Calculated properties

We ran rVV10 on Ti3Nb2CN4 (Cm) and found that its DOS near E<sub>F</sub> (about ±0.4 eV) is 0.407 states/eV per atom. When orthorhombic MgSiN<sub>2</sub> (100) (Pna2<sub>1</sub>) (13.3 Å thick film) is calculated with PBE, the calculated electronic band gap is 2.21 eV. In the lab, bulk MgSiN2 (wurtzite-type superstructure, orthorhombic, Pna21) shows a band gap of 5.6 eV (powder, X-ray absorption and emission spectroscopy). When orthorhombic Re<sub>2</sub>AlB<sub>2</sub> (110) (Cmmm) (5.9 Å thick film) is calculated with r2SCAN, the surface formation energy is 3.04 J m⁻². We ran PET-OMAD-S (machine-learned potential) on orthorhombic TiNbSi<sub>2</sub> (010) (Cmmm) (6.7 Å thick film) and found that its surface formation energy is 1.25 J m⁻². When a neutral N vacancy (site 8 of 16) in Si2GeN4 (P1) (28-atom cell) is calculated with HSE06@PBE, the calculated largest energy gap near the Fermi level is 2.233 eV, the calculated E<sub>LUMO</sub> − E<sub>HOMO</sub> is 1.327 eV, the total spin magnetic moment of the cell is 1 μ_B and the largest local spin magnetic moment μ<sub>spin</sub> is 0.158 μ_B. When rock salt NbC (001) (11.2 Å thick film) is calculated with PBEsol, the DOS near E<sub>F</sub> (about ±0.2 eV) is 0.360 states/eV per atom. When hexagonal SiO<sub>2</sub> (P6<sub>2</sub>22) is calculated with r2SCAN (remark: doubtful: it includes the strain energy of another functional's geometry), the heat of formation is -3.04 eV/atom. Measurements on SiO2 (P3121) find a formation enthalpy of -910.9 kJ/mol (298 K, Kubaschewski thermochemical tables). When rhenium incorporated on the niobium sublattice in sulvanite-type Cu<sub>3</sub>NbSe<sub>4</sub> (sublattice concentration 1/4) is calculated with r2SCAN, the total spin magnetic moment of the cell is 1.999 μ_B and the largest local spin magnetic moment μ<sub>spin</sub> is 1.250 μ_B. When the (100) surface of HInO2 (Pmn21) (6.6 Å film) is calculated with AM05, the IP is 6.62 eV. We ran HSE06 on the (100) surface of Sn2SSe (Pmn21) (4.1 Å film) and found that its calculated electronic band gap is 1.46 eV. When orthorhombic ordered Ta<sub>0.25</sub>Nb<sub>0.75</sub>N (100) (Imm2) (4.4 Å thick film) is calculated with PBEsol, the workfunction is 4.07 eV. We ran MEAM (force field) on monoclinic MnFe<sub>2</sub>Ni<sub>3</sub> (P2/m) (remark: without LO-TO splitting) and found that its highest-frequency Γ mode without LO–TO splitting is 274 1/cm. We ran HSE06@PBE on tetragonal ZnAlGaSe<sub>4</sub> (I-4) and found that its calculated electronic band gap is 2.70 eV. We ran r2SCAN+D3(BJ) on monoclinic ordered SnS<sub>1.5</sub>Se<sub>0.5</sub> (Cm) and found that its unit cell dimension a is 24.95 Å, its lattice parameter b is 3.704 Å, its c is 6.403 Å, its density ρ is 4.791 g/cc, its nearest-neighbor distance averaged over all atoms is 2.592 Å and its lattice parameter β (conventional cell) is 104.8 deg. We ran PBE0@PBE on hafnium incorporated on the silicon sublattice (site 1 of 3) in monoclinic ordered Sn<sub>0.5</sub>GeSi<sub>1.5</sub>N<sub>4</sub> (Pm) (sublattice concentration 1/6) and found that its calculated largest energy gap near the Fermi level is 4.422 eV and its calculated E<sub>LUMO</sub> − E<sub>HOMO</sub> is 4.422 eV. We ran vdW-DF-C09 on trigonal InGaNSb (11-20) (P3m1) (3.9 Å thick film) (remark: doubtful: it includes the strain energy of another functional's geometry) and found that its surface formation energy is 0.42 J m⁻². We ran PBE on orthorhombic ordered Zr<sub>0.5</sub>Ti<sub>0.5</sub>Ge (010) (Amm2) (7.7 Å thick film) and found that its surface formation energy is 1.50 J m⁻². We ran r2SCAN on triclinic TiBrCl<sub>3</sub> (P1) and found that its calculated electronic band gap is 2.26 eV. We ran PBE on a neutral molybdenum-on-aluminum antisite defect (next to 8 Al and 4 W) in tetragonal WMoCuAl<sub>5</sub> (P4/mmm) (32-atom host supercell) and found that its DOS near E<sub>F</sub> (about ±0.4 eV) is 0.302 states/eV per atom. We ran GFN1-xTB (tight binding) on Sb substituting for Ge (next to 3 C) in Ge3C (R3m) (1 in 21) and found that its DOS near E<sub>F</sub> (about ±0.4 eV) is 0.185 states/eV per atom. When monoclinic GaAlInB<sub>5</sub>N<sub>8</sub> (Pm) is calculated with PBEsol, the V/N is 8.2 Å^3/atom. We ran HSEsol on a neutral Sc vacancy in ScInO3 (R-3) (40-atom cell) and found that its calculated largest energy gap near the Fermi level is 2.620 eV, its calculated E<sub>LUMO</sub> − E<sub>HOMO</sub> is 1.460 eV, its total spin magnetic moment of the cell is 3 μ_B and its largest local spin magnetic moment μ<sub>spin</sub> is 0.639 μ_B. When a neutral carbon-on-nitrogen antisite defect (site 1 of 2) in trigonal Ta<sub>6</sub>CN<sub>2</sub> (P312) (27-atom host supercell) is calculated with LDA, the average outward movement of the atoms coordinating the defect site is 0.005 Å and the greatest distance moved by any host atom is 0.015 Å. When the (010) surface of La2S3 (Pnma) (8.2 Å film) is calculated with PBEsol+D3, the calculated electronic band gap is 1.54 eV. Experiment gives bulk La2S3 (phase not stated) a band gap of 2.8 eV.